We ran hybrid DFT (HSE06) on InSiTe3 (R-3, No. 148) and found that its computed energy band gap is 1.21 eV.
When Pb3O2(TeO3) (Cmc21) is calculated with hybrid DFT (HSE06), the computed energy band gap is 3.41 eV.
When V2O5 (Cc, No. 9) is calculated with GW (G0W0@r²SCAN), the computed energy band gap is 3.03 eV. In experiments on V2O5 (Pmmn), the band gap is 2.23 eV.
We ran DFT (r2SCAN) on Cs2Rb (P63/mmc, No. 194) and found that its computed energy band gap is 0.00 eV.
We ran DD-r²SCANH with spin-orbit coupling on RaBaNH (R-3m, No. 166) and found that its computed energy band gap is 2.13 eV.
We ran hybrid DFT (HSE06) on CsInO2 (I-42d, No. 122) and found that its computed energy band gap is 3.37 eV.
We ran hybrid DFT (HSE06) on γ-Ge3N4 (Fd-3m) and found that its computed energy band gap is 3.44 eV.
We ran hybrid DFT (HSE06) on CuSbTe2 (R3m, No. 160) and found that its computed energy band gap is 0.55 eV.
When double perovskite Cs2AgAuCl6 (I4/mmm, No. 139) is calculated with r²SCAN+rVV10, the computed energy band gap is 0.48 eV.
We ran hybrid DFT (HSE06) on MgIn2SnP4 (I-4, No. 82) and found that its computed energy band gap is 1.62 eV.
We ran r²SCANh on In4As2Se3 (Imm2) and found that its computed energy band gap is 1.01 eV.
When PbV2O6 (R3m, No. 160) is calculated with hybrid DFT (HSE06), the computed energy band gap is 2.94 eV. Experiment gives PbV2O6 (Pnma) a band gap of 2.6 eV.
We ran r²SCAN+rVV10 on Rb2H2TeSe (Pmc21, No. 26) and found that its computed energy band gap is 2.69 eV.
When Ti2N (P-3m1, No. 164) is calculated with DFT (r2SCAN), the computed energy band gap is 0.00 eV.
We ran hybrid DFT (HSE06) on Cs2TlScCl6 (Fm-3m) and found that its computed energy band gap is 4.66 eV.
When Ba2GaSbS5 (Pnma, No. 62) is calculated with hybrid DFT (HSE06), the computed energy band gap is 3.06 eV.
When BaHgO2 (R-3m, No. 166) is calculated with DFT (r2SCAN), the computed energy band gap is 2.89 eV.
When K2MgSnSe4 (I-42m, No. 121) is calculated with r²SCAN+rVV10, the computed energy band gap is 2.46 eV.
When hexagonal Li2O2 (P63/mmc, No. 194) is calculated with hybrid DFT (HSE06), the computed energy band gap is 4.45 eV. When it is measured, the optical gap is 3.0 eV (powder, 295 K, UV/Vis diffuse reflectance).
When Cs2Sb2B2O7 (P-3m1, No. 164) is calculated with DD-r²SCANH with spin-orbit coupling, the computed energy band gap is 5.24 eV.
We ran DFT (r2SCAN) on cubic Na3Sb (Fm-3m, No. 225) and found that its computed energy band gap is 1.14 eV. Experiment gives Na3Sb (hexagonal, Na3As type, P63/mmc) a band gap of 1.1 eV (n-type).
We ran hybrid DFT (HSE06) on RbMgHF2 (Pmma, No. 51) and found that its computed energy band gap is 5.81 eV.
When Sr3SbI3 (Pm-3m, No. 221) is calculated with evGW0, the computed energy band gap is 2.68 eV.
We ran hybrid DFT (HSE06) on Na3PO3Se (R3c, No. 161) and found that its computed energy band gap is 5.02 eV.